Simulation summary

MnFe6Pt2Ni intermetallic (P4mm, #99) was studied in PET-OMat-S (machine-learned potential) (remark: without LO-TO splitting), where its highest-frequency Γ mode without LO–TO splitting equals 269 1/cm. Within PBE, ordered Hf0.5Zr0.5NbO4 (P2/m, #10) (+1.6% uniaxial deformation along [001], cell otherwise fixed) (remark: doubtful) is found to have a DOS within ~0.4 eV of EF of 0.641 states/eV per atom. Within PBE, tin tungsten oxide (SnWO5) (Pmn2_1, #31) (uniaxially strained by +0.8% along [001]) is found to have a unit cell dimension a of 3.805 Å, a lattice constant b of 3.888 Å, a unit-cell edge length c of 13.77 Å, a ρ of 6.236 g/cc, an avg. NN distance rNN of 1.902 Å and a distance from tungsten to the closest atom in its first coordination shell of 1.791 Å. ordered Sn0.5Ge0.5O2 (Cmmm, #65) (uniaxially strained by +1.5% along [100]) was studied in PET-MAD-S 1.6 (machine-learned potential), where its energy difference ΔE with respect to the unstrained lattice equals 2.593 meV per atom and its uniaxial tensile stress (negative in compression) equals 5.203 GPa. TiSiO4 (Pmn2_1, #31) was studied in MACE-MPA-0 (machine-learned potential), where its bulk modulus K equals 237 GPa. rock salt VC (+2% (001) biaxial strain) was studied in GFN1-xTB (tight binding), where its energy difference ΔE with respect to the unstrained lattice equals 10.91 meV per atom and its avg. in-plane stress (+ = tension) equals 8.140 GPa. triclinic BiNbO4 was studied in r2SCAN, where its calculated bandgap equals 3.05 eV. Experiment gives it an optical gap of 3.36 eV (at an unstated temperature, by diffuse reflectance, on a polycrystal). Within PBEsol, zinc-blende GaN (F-43m) is found to have a mean clamped-ion dielectric constant of 5.966, an orientationally averaged refractive index in the long-wavelength limit of 2.442 and a signed birefringence (nε − nω) of 0.000. When GaN (F-43m) is measured, the electronic permittivity is 5.35 (zinc blende, single crystal, 300 K) and the refractive index is 2.312 (cubic, extrapolated to infinite wavelength). ordered K0.5Na0.5TaS3 (P4/mmm, #123) was studied in r2SCAN, where its cell volume per atom equals 22.5 Å³/atom. Within r²SCAN+rVV10, GeSn2S3Se3 (Cm, #8) (with the lattice vectors of ZrSn2S3Se3) is found to have a calculated bandgap of 0.86 eV. Within PBEsol, ordered GaP0.25As0.75 (Pc, #7) (+2% (010) biaxial strain) is found to have an average electron effective mass of 0.03 m0. In the lab, GaP0.25As0.75 (alloy, F-43m) shows an electron mass of 0.15 m_e (5.7e+18 carriers per cm³, 300 K, n-type, reflectivity and Faraday rotation). tin lead silicide (Sn2PbSi) (Pmm2, #25) (with the lattice vectors of Sn2GeSi) was studied in PBE, where its avg. NN distance rNN equals 2.605 Å and its average distance from the Pb site to its 4 nearest neighbors equals 2.679 Å.